First-principles data

1. Na2MgGeO4 (C2/m), +3% biaxial strain in the (001) plane: PBE0@PBE theoretical electronic band gap 4.99 eV
2. YNbO4 (I-4m2): PBE theoretical electronic band gap 1.94 eV [lab value: YNbO4 (monoclinic fergusonite, C2/c): band gap = 4.55 eV (powder, UV-vis diffuse reflectance)]
3. β-quartz silicon dioxide, +4.5% shear strain between [11-20] and [1-100]: PBE theoretical electronic band gap 5.51 eV [lab value: unstrained SiO2 (amorphous): band gap = 8.9 eV (approximate)]
4. KB12Si (P4/mmm): PBEsol theoretical electronic band gap 0.00 eV
5. gamma-germanium monotelluride (Pnma): rev-vdW-DF2 theoretical electronic band gap 0.44 eV [lab value: GeTe (distorted rock salt, R3m): band gap = 0.6 eV]
6. Ru2FeTa (Fm-3m): r2SCAN theoretical electronic band gap 0.00 eV
7. GeSi2 (I-4m2): GW (G₀W₀@PBE) theoretical electronic band gap 1.00 eV
8. Sb2Te3, sheet: HSE06@PBE theoretical electronic band gap 1.15 eV
9. ordered SnZr0.5Ti0.5O3 (P4mm): PBE0 theoretical electronic band gap 2.82 eV
10. ordered AgGaS0.5Se1.5 (P3m1), on the lattice of In2Ga2SSe3: r2SCAN+rVV10 theoretical electronic band gap 0.00 eV
11. ordered Ba0.5Ca0.5HfO3 (P4/mmm): PBE0 theoretical electronic band gap 5.96 eV
12. ordered Mg0.5Zn0.5O (R-3m), on the lattice of MgMnO2: PBEsol theoretical electronic band gap 2.19 eV [lab value: Mg0.5Zn0.5O (alloy, P63mc): band gap = 4.5 eV (film)]